DFT results

* Rh₃PbSn₂ [P-62m, #189]: r2SCAN meta-GGA mean atomic volume 19.9 Å3/atom
* MgMoN₂ [P6₃/mmc, #194]: r2SCAN meta-GGA mean atomic volume 9.6 Å3/atom [experiment: volume 9.68 Å³/atom (298 K, diffraction)]